DFT results

Q: What does HSE06+D3 give for KSbS2 in Cc, monoclinic?
A: The calculated minimum direct energy gap is 2.32 eV, the density ρ is 3.58 g/cm³ and the decomposition energy (negative if stable) is 31 meV per atom.
Measurements on KSbS2 (C2/c) find a band gap of 1.67 eV (polycrystal, 300 K, database entry flagged as not calculated) and a density of 3.19 g/cm³ (direct density measurement).